First-principles data

## ilmenite CdO3Sn (R-3)
GGA-PBEsol results
unit cell dimension a: 5.493 Å
length of lattice vector c: 14.99 Å
D_calc: 7.098 g/cm³
average nearest-neighbor distance: 2.095 Å
shortest bond length from O to its first coordination sphere: 2.061 Å
largest O–ligand distance in the first coordination shell: 2.227 Å
measured: a = 5.454, c = 14.968 Å (ilmenite); CdO3Sn (perovskite type, Pnma): density 7.615 g/cm³ (X-ray cell volume)

## InSbSeTe2 (R3m)
r2SCAN+D3(BJ) results
remark: doubtful: the gap is so narrow that the bands may be crossed or inverted
calculated E_gap: 0.14 eV

## TaSiC2 (P63mc)
LAK results
remark: doubtful: it includes the strain energy of another functional's geometry
formation energy per atom: 0.04 eV per atom

## AuCsO (Cmcm)
rSCAN results
remark: doubtful: it includes the strain energy of another functional's geometry
formation energy per atom: -0.90 eV per atom

## Janus SnSSe (P3m1)
r2SCAN+rVV10 results
calculated E_gap: 1.20 eV
measured: SnSSe (alloy, P-3m1): band gap 1.59 eV (nanostructure, diffuse reflectance)

## CaFe2O6Zr (R32)
rigid-ion Morse (force field) results
lowest Γ-point phonon frequency excluding acoustic modes (imaginary reported as negative): -242.0 cm-1

## C6Si5Ta (P31m)
DFT-LDA results
remark: doubtful
density of electronic states g(E) within roughly 0.4 eV on either side of the Fermi level: 0.254 states/eV per atom

## As12CuIr2LaMn (P-1)
GGA-PBE results
D_calc: 8.025 g/cm³
average nearest-neighbor distance: 2.480 Å
unit cell dimension a: 7.415 Å
b: 7.456 Å
length of lattice vector c: 7.465 Å
average distance from the Cu site to its 6 nearest neighbors: 2.504 Å

## Al2MoTi (Pmmm)
DFT-LDA results
density of electronic states g(E) within roughly 0.2 eV on either side of the Fermi level: 0.567 states/eV per atom
⟨vF⟩: 3.962 10⁵ m/s

## Ni4SiGe3 (Pm), +3% biaxial strain in the (100) plane, other dimensions held
GGA-PBE results
remark: doubtful
strain energy per atom: 20.34 meV atom⁻¹

## CoFe (R-3m)
EAM (force field) results
V/N: 11.3 Å^3/atom
measured: CoFe (Pm-3m): volume 11.66 Å³/atom (diffraction)

## N8Si3Zr3 (R3)
GGA-PBEsol results
calculated E_gap: 2.40 eV

## Bi4S3Te3 (Cm), +2.4% biaxial strain in the (100) plane
PBE+D3(BJ) results
V/N: 29.8 Å^3/atom

## FeSi (Fm-3m)
MACE-MPA-0 (machine-learned potential) results
remark: not the ground state
E − E(P213): 723.6 meV atom⁻¹

## AgAuMg6 (I4/mmm)
GGA-PBEsol results
density of electronic states g(E) within roughly 0.4 eV on either side of the Fermi level: 0.338 states/eV per atom
energy difference ΔE with respect to the P4/mmm arrangement having 33% dissimilar-atom pairs: 2.828 meV atom⁻¹

## CdIMgP (P3m1)
PBEsol+D3(BJ) results
remark: without LO-TO splitting
ω_max(Γ): 403 cm-1